{"formula": "RbRuOF4", "sg": "C2/m", "xc": "r2SCAN+rVV10", "compression modulus [GPa]": 46}
{"formula": "LuOCl", "sg": "P4/nmm", "xc": "HSE06", "calculated direct gap E_g^dir [eV]": 6.58}
{"formula": "CdFeF4", "sg": "I41/amd", "xc": "r2SCAN+U", "E_form [eV atom⁻¹]": -2.4}
{"formula": "FeGaF6", "sg": "R-3", "xc": "HSE06", "calculated bandgap [eV]": 5.2}
{"formula": "MgCr2O4", "sg": "Fd-3m", "case": "double counting: following, kelvin: 600", "xc": "PBEsol+DMFT at 600 K", "magnetic-ion contribution to the states at the poorer edge of the DMFT gap (0 if there is no gap or a wide band sets it) [%]": 82}
{"formula": "SrAg2Se2", "sg": "I4/mmm", "xc": "HSEsol", "magnetization M [μ_B/atom]": 0.0}
{"formula": "URhSi", "sg": "P-62m", "experiment": "URhSi (Pnma): ordered moment 0.5 μB (for U), saturation moment per atom 0.1903 μB (single crystal, 2 K, SQUID magnetometry)", "xc": "r2SCAN", "remark": "the magnetic order is undecided", "max. atomic moment [μB]": 1.88, "magnetic polarization J [T]": 0.00, "absolute value of the spin polarization at E_F [%]": 0.0, "energy advantage of parallel spin alignment over the best alternative arrangement [meV per magnetic atom]": -1}
{"formula": "CrS", "sg": "Cmcm", "xc": "r2SCAN", "magnetization M [μ_B/atom]": 0.0}
{"formula": "MnPd2Zn", "sg": "I4/mmm", "xc": "PBE", "magnetization M [μ_B/atom]": 0.0}
{"formula": "Li2PtIn2", "sg": "Pn-3m", "xc": "PBE", "magnetization M [μ_B/atom]": 0.0}
{"formula": "antiperovskite Fe3PtN", "xc": "r2SCAN+rVV10", "mean atomic volume [Å³/atom]": 11}
{"formula": "CsKSn2O3", "sg": "R32", "xc": "HSE06", "calculated direct gap E_g^dir [eV]": 1.84}